Simulation summary

Calculations on CsRbNiBr5 in Imm2 with HSE06 yield an atomic volume of 37.7 Å³/atom.
With PET-OMat-S (machine-learned potential), we obtain for CuAu-ordered CuInS2 in P-4m2 (+0.5% uniaxial strain along [110]) an atomic volume of 21.7 Å³/atom. When unstrained CuInS2 (I-42d) is measured, the volume is 21.22 Å³/atom (diffraction).
Calculations on GaZn2Rh in P2_1/m (biaxial ε_∥ = +0.5%, (001) plane) with PBEsol yield an atomic volume of 14.0 Å³/atom.
With PBEsol, we obtain for CoRb2F6 in Fm-3m (uniaxial strain ε = -1.2% along [001]) (remark: doubtful) an atomic volume of 16.5 Å³/atom. Experiment gives unstrained CoRb2F6 (Fm-3m) a volume of 16.82 Å³/atom (diffraction).
With r2SCAN, we obtain for MgTi2Pt4Zn in R-3m an atomic volume of 15.3 Å³/atom.
Calculations on W2V2STe7 in P3m1 (-1% biaxial strain in the (0001) plane) with r2SCAN+rVV10 yield an atomic volume of 24.4 Å³/atom.
With PET-OMat-S (machine-learned potential), we obtain for RhRbSe2 in R-3m an atomic volume of 24.6 Å³/atom.
Calculations on RhCa3O6 in Fm-3m with AM05 yield an atomic volume of 13.2 Å³/atom.
Calculations on calcium nickel nitride in P4/mmm with PBEsol yield an atomic volume of 14.5 Å³/atom. Experiment gives CaNiN (P42/mmc) a volume of 14.98 Å³/atom (diffraction).
With rVV10, we obtain for C10H6Te2 in P-1 an atomic volume of 12.6 Å³/atom. Experiment gives it a volume of 13.11 Å³/atom (298 K, diffraction).
Calculations on Cd2TlFe3 in P4/mmm with SevenNet-l3i5 (machine-learned potential) yield an atomic volume of 16.4 Å³/atom.
With PET-MAD-S 1.6 (machine-learned potential), we obtain for CdAgCuGeSe2Te2 in P1 (uniaxial strain ε = -2% along [010]) an atomic volume of 27.3 Å³/atom.